Within HSE12+SOC, Zn2SbTi3O8 (R-3m) (-1% biaxial strain in the (10-10) plane) is found to have a density of states within about 0.4 eV of the Fermi level of 0.151 states/eV per atom.
Within DFT (PBEsol), ditungsten nitride (#162) (on the lattice of Cr2N) is found to have a bulk modulus of 1001 GPa.
ZnAl₄Sb₄S (#160) was studied in hybrid DFT (HSE06), where its formation energy equals -0.39 eV/atom.
Within HSE06+D3(BJ), C₃H₆N₈ (#2) (+2% biaxial strain in the (001) plane) is found to have a calculated band gap of 5.35 eV.
Within DFT (PBEsol), CrPt₆Cu (#139) is found to have a lattice constant a of 5.442 Å, a lattice constant c of 7.689 Å, a density of 18.76 g/cm³ and a mean distance to the nearest neighbour of 2.720 Å.
Within SevenNet-l3i5 (machine-learned potential), TaFe₂P₂ (#164) is found to have a bulk modulus of 215 GPa.
Within HSE06+D3, SiCl₃ (#148) (-1.6% biaxial strain in the (0001) plane) is found to have a volume of 30.6 Å³/atom.
K2Ti4O9 (C2/m) (at 8 GPa) was studied in hybrid DFT (HSE06), where its calculated band gap equals 4.99 eV. When K2Ti4O9 (C2/m) at ambient pressure is measured, the band gap is 3.54 eV (optical absorption edge).
Within TASK, MoGaF6 (Fm-3m) is found to have a magnetic moment of 0.38 μB/atom.
C₃H₅NTe₂ (#2) (at 4 GPa) was studied in HSE06+D3, where its volume equals 11.9 Å³/atom.
Within HISS, Y₃Au₄As₄ (#71) is found to have a calculated band gap of 0.00 eV.
Nb₂Pt₂Se₅Te₃ (#156) was studied in r2SCAN+rVV10, where its density of states within about 0.4 eV of the Fermi level equals 0.414 states/eV per atom.
Ru₂CuAl₆ (#12) (+2.4% uniaxial strain along [100]) was studied in DFT (r2SCAN), where its lattice constant a equals 9.165 Å, its lattice constant b equals 3.117 Å, its lattice constant c equals 9.337 Å, its density equals 5.675 g/cm³, its mean distance to the nearest neighbour equals 2.570 Å and its shortest distance from Al to its first shell of neighbours equals 2.552 Å.
Within SevenNet-0 (machine-learned potential), TiWNiCu (Pm) (remark: doubtful: it relaxed to a cell whose proportions differ from the given one's by over 8%) is found to have a volume of 13.6 Å³/atom.
Within DFT (r2SCAN), MnPt₅ (#38) is found to have a calculated band gap of 0.00 eV.
Within DFT (PBEsol), Cu3Au-type Ni₃In (+1.8% shear strain between [110] and [001]) is found to have a density of states within about 0.2 eV of the Fermi level of 1.037 states/eV per atom, a mean Fermi velocity of 2.308 10⁵ m/s, a spin polarisation near the Fermi level of -45.99 %, a largest spin moment on one atom of 0.256 μB, an energy relative to the unstrained cell of 1.283 meV/atom and a shear stress of 1.938 GPa.
Ga₄AlAsP₄ (#44) (+2.25% shear strain between [100] and [010]) was studied in hybrid DFT (HSE06), where its calculated smallest direct gap equals 2.153 eV, its energy relative to the unstrained cell equals 1.278 meV/atom and its shear stress equals 0.865 GPa.
CuPS₃ (#136) was studied in DFT (r2SCAN), where its hole mass (harmonic mean over directions) equals 1.306 m_e.
Within r2SCAN+D3(BJ), Zr₂V₂SSe₇ (#156) is found to have a density of states within about 0.4 eV of the Fermi level of 0.296 states/eV per atom, a spin polarisation near the Fermi level of 37.01 % and a largest spin moment on one atom of 1.313 μB.
Within HSE06+D3, CS₁₄ (#166) is found to have a lattice constant a of 11.05 Å, a lattice constant c of 11.88 Å, a density of 1.829 g/cm³, a mean distance to the nearest neighbour of 1.939 Å, a shortest distance from C to its first shell of neighbours of 1.542 Å and a longest distance from C to its first shell of neighbours of 1.542 Å. Experimentally, it has a = 10.668, c = 11.551 Å (diffraction).
Within PET-OMat-S+D3(BJ) (machine-learned potential), Y3Sc2Al2N7 (I4/mmm) is found to have a volume of 12.1 Å³/atom.
Co₂NiSn (#123) was studied in DFT (LDA), where its formation energy equals -0.01 eV/atom.
BeMg2SeTe2 (Imm2) was studied in hybrid DFT (HSE06), where its longest distance from Te to its first shell of neighbours equals 2.437 Å.
ZnNbVO₆ (#8) (+1% uniaxial strain along [100]) was studied in M08-HX, where its calculated smallest direct gap equals 7.435 eV.
Within DFT (PBEsol), lead(II) sulfide (#38) (+1.5% biaxial strain in the (001) plane, other dimensions held) is found to have an energy relative to the unstrained cell of 1.473 meV/atom and a mean in-plane stress, positive in tension of 0.594 GPa.
In₅Br₄I (#12) was studied in DFT (PBEsol) (remark: doubtful), where its electron effective mass equals 0.22 m_e.
Within DFT (r2SCAN), K₂LiAg₃V₂O₈ (#81) (+2% biaxial strain in the (001) plane) is found to have a strain normal to the (001) plane of -3.398 %.
TaNbZn₄Tl₂ (#123) (-0.5% biaxial strain in the (110) plane) was studied in DFT (r2SCAN), where its lattice constant a equals 4.119 Å, its lattice constant c equals 16.01 Å, its density equals 11.54 g/cm³, its mean distance to the nearest neighbour equals 2.867 Å, its shortest distance from Ta to its first shell of neighbours equals 2.863 Å and its longest distance from Ta to its first shell of neighbours equals 2.925 Å.
Within DFT (PBEsol), Sn2Te5 (C2/m) is found to have a calculated band gap of 0.00 eV.
Cr₃Fe₂Co₂ (#8) was studied in PET-OMat-S (machine-learned potential), where its shear modulus (Hill average) equals 76.91 GPa, its Young's modulus (Hill average) equals 200.5 GPa, its Poisson's ratio (Hill average) equals 0.303, its longitudinal speed of sound in a polycrystal equals 5.801 km/s, its transverse speed of sound in a polycrystal equals 3.082 km/s and its elastic Debye temperature equals 457.0 K.
PdPtSe₂O₆ (#2) (-3% uniaxial strain along [001], other dimensions held) was studied in rSCAN, where its electron effective mass equals 1.43 m_e.
MnPtCuAl (F-43m) (spins parallel) was studied in DFT (LDA), where its volume equals 13.0 Å³/atom.